{"compound": "Sr2GaMnO5F", "space_group": "Pmmm, no. 47", "system": "strained +1.5% in shear between [100] and [001]", "method": "DFT-PBEsol", "remark": "not the ground state", "magnetic moment per atom [Bohr magnetons per atom]": 0.3}
{"compound": "CoPdNi2", "space_group": "R3m, no. 160", "method": "DFT (LDA)", "density of states within about 0.2 eV of the Fermi energy [states/eV per atom]": 1.245, "⟨vF⟩ [10⁵ m/s]": 2.870, "spin polarization near the Fermi level [%]": -69.30, "max. atomic spin moment ms [μ_B]": 1.677}
{"compound": "PtCu3", "space_group": "Pm-3m", "method": "DFT-PBE", "density of states within about 0.2 eV of the Fermi energy [states/eV per atom]": 0.449, "direction-averaged Drude plasma frequency [eV]": 6.478, "(ρλ)_avg over directions [10⁻¹⁶ Ω m²]": 8.972}
{"compound": "MoTiC2", "space_group": "P-6m2, no. 187", "method": "DFT-PBEsol", "density [g cm⁻³]": 5.966, "nearest-neighbor distance averaged over all atoms [Å]": 2.060, "unit-cell edge length a [Å]": 3.569, "lattice parameter c [Å]": 4.235, "mean bond length between the Mo site and its 5 nearest neighbours [Å]": 2.083}
{"compound": "Hf2Ni3Si4", "space_group": "Cmce, no. 64", "system": "biaxial ε∥ = +3%, (001) plane", "method": "DFT-PBE", "cell volume per atom [Å³/atom]": 14}
{"compound": "GeZrO3", "space_group": "Amm2, no. 38", "method": "CHGNet 0.3.0 (machine-learned potential)", "minimum optical phonon frequency ω_min at the Γ point (imaginary modes negative) [1/cm]": -269.7}
{"compound": "SnCdO2", "space_group": "P4mm, no. 99", "system": "with the lattice vectors of SnMgO2", "method": "DFT-PBEsol", "average electron effective mass [m0]": 0.33}
{"compound": "In2Al3P2As3", "space_group": "R3m, no. 160", "system": "at 2 GPa", "method": "MACE-MPA-0 (machine-learned potential)", "cell volume per atom [Å³/atom]": 24}
{"compound": "InGaAlN3", "space_group": "Cm, no. 8", "method": "WC", "remark": "doubtful: it includes the strain energy of another functional's geometry", "heat of formation [eV per atom]": -0.6}
{"compound": "Al2AsSb", "space_group": "R3m, no. 160", "system": "biaxial ε∥ = +2.4%, (10-10) plane", "method": "PBE0@PBE", "computed Eg [eV]": 1.4}
{"compound": "AgCo2Sn", "space_group": "Pmm2, no. 25", "method": "MACE-MPA-0 (machine-learned potential)", "minimum optical phonon frequency ω_min at the Γ point (imaginary modes negative) [1/cm]": 62.23}
{"compound": "SnGe7Pb4", "space_group": "Cm, no. 8", "method": "DFT-PBE", "cell volume per atom [Å³/atom]": 31}
{"compound": "MgGdPb", "space_group": "Pnma, no. 62", "method": "PBE+U", "heat of formation [eV per atom]": -0.4}
{"compound": "K5PS4Cl2", "space_group": "Amm2", "method": "DFT-PBE", "remark": "doubtful", "hole effective mass mh* harmonically averaged over directions [m0]": 3.028}
{"compound": "Cd2Zn6S5Se3", "space_group": "P3m1", "method": "MACE-MPA-0 (machine-learned potential)", "bulk modulus B0 [GPa]": 57}
{"compound": "gallium monophosphide (GaP)", "space_group": "I-4m2, no. 119", "method": "DFT (LDA)", "density of states within about 0.2 eV of the Fermi energy [states/eV per atom]": 0.339, "⟨vF⟩ [10⁵ m/s]": 11.79}
{"compound": "NiCoO2", "space_group": "R-3m, no. 166", "method": "DFT-PBE", "remark": "doubtful", "density of states within about 0.2 eV of the Fermi energy [states/eV per atom]": 0.434}
{"compound": "KLaSn2O6", "space_group": "P4/mmm, no. 123", "method": "DFT-PBE", "cell volume per atom [Å³/atom]": 14}
{"compound": "B2 AuMg", "space_group": "Pm-3m, no. 221", "method": "PET-OMat-S (machine-learned potential)", "polycrystalline longitudinal sound velocity [km s⁻¹]": 3.489, "polycrystalline shear wave velocity [km s⁻¹]": 1.787, "elastic Debye temperature θD [K]": 227.2}
{"compound": "bcc Fe", "space_group": "Im-3m", "method": "DFT (LDA)", "bulk modulus B0 [GPa]": 251, "experiment": "bulk modulus = 168 GPa"}
{"compound": "MgHgZnS3", "space_group": "P3m1, no. 156", "method": "DFT-PBE", "remark": "doubtful: it includes the strain energy of another functional's geometry", "heat of formation [eV per atom]": -0.6}
{"compound": "GeTiO4", "space_group": "Cmmm", "method": "SCAN", "remark": "without LO-TO splitting", "highest-frequency Γ mode without LO–TO splitting [1/cm]": 838}
{"compound": "InAlPSb", "space_group": "R3m, no. 160", "system": "biaxial ε∥ = -1.2%, (0001) plane", "method": "PET-OMat-S (machine-learned potential)", "cell volume per atom [Å³/atom]": 28}
{"compound": "TaSi3C4", "space_group": "Cm, no. 8", "system": "biaxial ε∥ = +1%, (100) plane", "method": "DFT-PBE", "unit-cell edge length a [Å]": 9.694, "unit-cell edge length b [Å]": 2.616, "lattice parameter c [Å]": 7.238, "density [g cm⁻³]": 5.940, "nearest-neighbor distance averaged over all atoms [Å]": 1.796, "shortest center-to-vertex distance in the Ta coordination polyhedron [Å]": 2.168}
{"compound": "rutile WO2", "space_group": "P42/mnm", "method": "PW91", "remark": "without LO-TO splitting", "highest-frequency Γ mode without LO–TO splitting [1/cm]": 714}
{"compound": "spinel MgIn2O4", "space_group": "Fd-3m", "system": "at 1.5 GPa", "method": "DFT-PBEsol", "unit-cell edge length a [Å]": 8.923, "density [g cm⁻³]": 5.946, "nearest-neighbor distance averaged over all atoms [Å]": 2.066, "mean bond length between the In site and its 6 nearest neighbours [Å]": 2.181, "experiment": "MgIn2O4 (spinel, Fd-3m) at ambient pressure: a = 8.81 Å (inverse spinel)"}
{"compound": "WPF", "space_group": "P-6m2, no. 187", "method": "vdW-DF", "cell volume per atom [Å³/atom]": 16}
{"compound": "BaCaTi2O6", "space_group": "P4mm, no. 99", "method": "DFT-PBE", "remark": "doubtful", "hole effective mass mh* harmonically averaged over directions [m0]": 1.586}
{"compound": "YInN2", "space_group": "P-3m1", "method": "DFT-PBEsol", "remark": "without LO-TO splitting", "highest-frequency Γ mode without LO–TO splitting [1/cm]": 577}
{"compound": "Al2TaNbO8", "space_group": "Pnc2, no. 30", "method": "DFT-r2SCAN", "hole effective mass mh* harmonically averaged over directions [m0]": 1.494}
{"compound": "InGaS3", "space_group": "R32", "method": "DFT-PBEsol", "hole effective mass mh* harmonically averaged over directions [m0]": 0.625}
{"compound": "ZrHfO4", "space_group": "P-4m2", "system": "on the lattice of ZrTiO4", "method": "DFT (LDA)", "computed Eg [eV]": 4.2}